Computed values

zirconium(III) nitride (ZrN) (space group P6₃/mmc) was studied in r2SCAN, where its calculated density equals 6.957 g/cm^3, its mean nearest-neighbor separation equals 2.327 angstrom, its a-axis length equals 3.206 angstrom, its c-axis length equals 5.642 angstrom and its mean bond length between the Zr site and its 6 nearest neighbours equals 2.327 angstrom. Experimentally, ZrN (B1, Fm-3m) has a density of 7.3 g/cm³ (X-ray).

half-Heusler yttrium platinum bismuth was studied in LDA, where its calculated density equals 11.47 g/cm^3, its mean nearest-neighbor separation equals 2.851 angstrom, its a-axis length equals 6.585 angstrom and its mean bond length between the Y site and its 4 nearest neighbours equals 2.851 angstrom. Experiment gives it a = 6.64 Å (half-Heusler (MgAgAs type), single crystal, X-ray diffraction).

TaPbGe₂ (space group P4̄m2) was studied in PBEsol, where its calculated density equals 7.820 g/cm^3, its mean nearest-neighbor separation equals 2.577 angstrom, its a-axis length equals 4.402 angstrom, its c-axis length equals 5.846 angstrom and its mean bond length between the Ta site and its 4 nearest neighbours equals 2.502 angstrom.

Within PBEsol, L21 TmAu₂In is found to have a calculated density of 13.83 g/cm^3, a mean nearest-neighbor separation of 2.978 angstrom, an a-axis length of 6.878 angstrom and a mean bond length between the Au site and its 8 nearest neighbours of 2.978 angstrom. Experimentally, it has a = 6.856 Å (Heusler type, 298 K, cubic cell doubled relative to CsCl cell).

CoAl₂ (space group Cmcm) was studied in PBEsol, where its calculated density equals 4.941 g/cm^3, its mean nearest-neighbor separation equals 2.475 angstrom, its a-axis length equals 3.338 angstrom, its lattice parameter b equals 11.69 angstrom, its c-axis length equals 3.890 angstrom and its mean bond length between the Co site and its 12 nearest neighbours equals 2.628 angstrom.

Within PBE, Li₄AgCuBi₂ (space group R3m) is found to have a calculated density of 6.827 g/cm^3, a mean nearest-neighbor separation of 2.845 angstrom, an a-axis length of 4.735 angstrom, a c-axis length of 23.19 angstrom and a mean bond length between the Bi site and its 14 nearest neighbours of 3.094 angstrom.

Pt₃Ni₃P₂ (space group P4̄m2) was studied in PBEsol, where its calculated density equals 13.50 g/cm^3, its mean nearest-neighbor separation equals 2.462 angstrom, its a-axis length equals 3.605 angstrom, its c-axis length equals 7.791 angstrom and its mean bond length between the P site and its 12 nearest neighbours equals 2.624 angstrom.

SnTiSe2Te2 (space group P3m1) was studied in rev-vdW-DF2, where its calculated density equals 5.961 g/cm^3, its mean nearest-neighbor separation equals 2.772 angstrom, its a-axis length equals 3.657 angstrom, its c-axis length equals 13.94 angstrom and its mean bond length between the Sn site and its 6 nearest neighbours equals 2.978 angstrom.

YLuO₃ (space group P3m1) was studied in PBE, where its calculated density equals 7.833 g/cm^3, its mean nearest-neighbor separation equals 2.246 angstrom, its a-axis length equals 3.618 angstrom, its c-axis length equals 5.833 angstrom and its mean bond length between the Y site and its 7 nearest neighbours equals 2.367 angstrom.

Within PBEsol, HfTi₃ (space group P6̄m2) is found to have a calculated density of 7.411 g/cm^3, a mean nearest-neighbor separation of 2.863 angstrom, an a-axis length of 2.983 angstrom, a c-axis length of 9.366 angstrom and a mean bond length between the Ti site and its 12 nearest neighbours of 2.931 angstrom.

Within PBE, KBiZr₂O₆ (space group Pmm2) is found to have a calculated density of 5.897 g/cm^3, a mean nearest-neighbor separation of 2.157 angstrom, an a-axis length of 4.144 angstrom, a lattice parameter b of 8.415 angstrom, a c-axis length of 4.252 angstrom and a mean bond length between the Zr site and its 6 nearest neighbours of 2.125 angstrom.

Within r2SCAN, Au2PdInSn4 (space group P2/m) is found to have a calculated density of 9.547 g/cm^3, a mean nearest-neighbor separation of 2.758 angstrom, an a-axis length of 5.587 angstrom, a lattice parameter b of 4.359 angstrom, a c-axis length of 7.793 angstrom and a lattice parameter β (conventional cell) of 92.51 deg.

Within PBEsol, Li₂TaAsO₆ (space group R3̄) is found to have a calculated density of 6.301 g/cm^3, a mean nearest-neighbor separation of 1.879 angstrom, an a-axis length of 5.019 angstrom, a c-axis length of 13.26 angstrom and a mean bond length between the As site and its 6 nearest neighbours of 1.840 angstrom.

Within PBEsol, CoHf₂ (space group Fm3̄m) is found to have a calculated density of 12.11 g/cm^3, a mean nearest-neighbor separation of 2.645 angstrom, an a-axis length of 6.109 angstrom and a mean bond length between the Hf site and its 4 nearest neighbours of 2.645 angstrom.

Within PBE, InAl (space group R-3m) is found to have a calculated density of 5.284 g/cm^3, a mean nearest-neighbor separation of 3.151 angstrom, an a-axis length of 3.166 angstrom, a c-axis length of 15.40 angstrom and a mean bond length between the In site and its 12 nearest neighbours of 3.159 angstrom.

zinc tin nitride (ZnSnN₂) (space group P3m1) was studied in PBEsol, where its calculated density equals 6.550 g/cm^3, its mean nearest-neighbor separation equals 2.035 angstrom, its a-axis length equals 3.375 angstrom, its c-axis length equals 5.452 angstrom and its first-shell ⟨d⟩ at the Sn site equals 2.017 angstrom.

Within PBE, magnesium monoxide (MgO) (+0.75% uniaxial strain along [110]) is found to have a calculated density of 3.478 g/cm^3, a mean nearest-neighbor separation of 2.118 angstrom, a shortest center-to-vertex distance in the O coordination polyhedron of 2.118 angstrom, a distance from oxygen to the furthest atom in its first coordination sphere of 2.131 angstrom and a mean transverse strain ε_trans of -0.130 %. In the lab, unstrained MgO (Fm-3m) shows a density of 3.58 g/cm³ (Irtran 5).

SiCO₄ (space group P6₃mc) was studied in PBEsol, where its calculated density equals 2.137 g/cm^3, its mean nearest-neighbor separation equals 1.406 angstrom, its a-axis length equals 4.857 angstrom, its c-axis length equals 7.919 angstrom and its mean bond length between the C site and its 4 nearest neighbours equals 1.366 angstrom.

CoPdFe (space group P3̄m1) was studied in PBEsol, where its calculated density equals 9.927 g/cm^3, its mean nearest-neighbor separation equals 2.520 angstrom, its a-axis length equals 2.625 angstrom, its c-axis length equals 12.40 angstrom and its mean bond length between the Fe site and its 12 nearest neighbours equals 2.574 angstrom.

Within PBE+D3(BJ), B2NAs (space group Pmm2) is found to have a calculated density of 3.635 g/cm^3, a mean nearest-neighbor separation of 1.582 angstrom, an a-axis length of 2.910 angstrom, a lattice parameter b of 6.681 angstrom, a c-axis length of 5.195 angstrom and a mean bond length between the As site and its 3 nearest neighbours of 1.901 angstrom.

C5Si11 (space group Pm) was studied in r2SCAN, where its calculated density equals 2.686 g/cm^3, its mean nearest-neighbor separation equals 1.901 angstrom, its a-axis length equals 6.364 angstrom, its lattice parameter b equals 3.065 angstrom, its c-axis length equals 11.80 angstrom and its lattice parameter β (conventional cell) equals 97.90 deg.

cubic Li3Bi (space group Fm-3m) was studied in PBEsol, where its calculated density equals 5.186 g/cm^3, its mean nearest-neighbor separation equals 2.880 angstrom, its a-axis length equals 6.652 angstrom and its mean bond length between the Li site and its 8 nearest neighbours equals 2.880 angstrom. Experimentally, it has a density of 4.98 g/cm³ (cubic) and a = 6.708 Å (cubic).

Within PBE, Li₄AuInSn₂ (space group R3̄m) is found to have a calculated density of 6.513 g/cm^3, a mean nearest-neighbor separation of 2.801 angstrom, an a-axis length of 4.701 angstrom, a c-axis length of 23.06 angstrom and a mean bond length between the Au site and its 8 nearest neighbours of 2.834 angstrom.

InAlAsSb (space group R3m) was studied in PBE, where its calculated density equals 4.709 g/cm^3, its mean nearest-neighbor separation equals 2.585 angstrom, its a-axis length equals 4.395 angstrom, its c-axis length equals 21.41 angstrom and its mean bond length between the In site and its 4 nearest neighbours equals 2.734 angstrom.

Within PBEsol, molybdenum(VI) sulfide (MoS₃) (space group Pm3̄m) is found to have a calculated density of 3.211 g/cm^3, a mean nearest-neighbor separation of 2.316 angstrom, an a-axis length of 4.632 angstrom and a mean bond length between the S site and its 2 nearest neighbours of 2.316 angstrom.

Zr2Se3Te (space group P-3m1) was studied in PBE+D3(BJ), where its calculated density equals 5.997 g/cm^3, its mean nearest-neighbor separation equals 2.736 angstrom, its a-axis length equals 3.761 angstrom and its mean bond length between the Zr site and its 6 nearest neighbours equals 2.737 angstrom.

Within r2SCAN, CuAl₃ (space group Pm3̄m) is found to have a calculated density of 4.087 g/cm^3, a mean nearest-neighbor separation of 2.748 angstrom, an a-axis length of 3.887 angstrom and a minimum pair distance r_min around Cu sites of 2.748 angstrom.

Within PBEsol, BaCaZr₂O₆ (space group Amm2) is found to have a calculated density of 5.270 g/cm^3, a mean nearest-neighbor separation of 2.149 angstrom, an a-axis length of 8.265 angstrom, a lattice parameter b of 5.840 angstrom, a c-axis length of 5.951 angstrom and a minimum pair distance r_min around Zr sites of 2.032 angstrom.

Within rev-vdW-DF2, ZnPTe₃ (space group R3̄) is found to have a calculated density of 5.635 g/cm^3, a mean nearest-neighbor separation of 2.512 angstrom, an a-axis length of 6.863 angstrom, a c-axis length of 20.77 angstrom and a mean bond length between the Zn site and its 6 nearest neighbours of 2.883 angstrom.

Within PBEsol, GeTiO₄ (space group P6₃) is found to have a calculated density of 2.382 g/cm^3, a mean nearest-neighbor separation of 1.751 angstrom, an a-axis length of 5.610 angstrom, a c-axis length of 9.438 angstrom and a mean bond length between the Ti site and its 4 nearest neighbours of 1.797 angstrom.

Within PBE+D3(BJ), In₄S₃Te₃ (space group C2/m) is found to have a calculated density of 5.955 g/cm^3, a mean nearest-neighbor separation of 2.687 angstrom, an a-axis length of 18.93 angstrom, a lattice parameter b of 3.950 angstrom, a c-axis length of 7.045 angstrom and a lattice parameter β (conventional cell) of 96.53 deg.

TaSiGe₂ (space group P4̄m2) was studied in PBE, where its calculated density equals 6.120 g/cm^3, its mean nearest-neighbor separation equals 2.476 angstrom, its a-axis length equals 3.962 angstrom, its c-axis length equals 6.123 angstrom and its mean bond length between the Ta site and its 4 nearest neighbours equals 2.561 angstrom.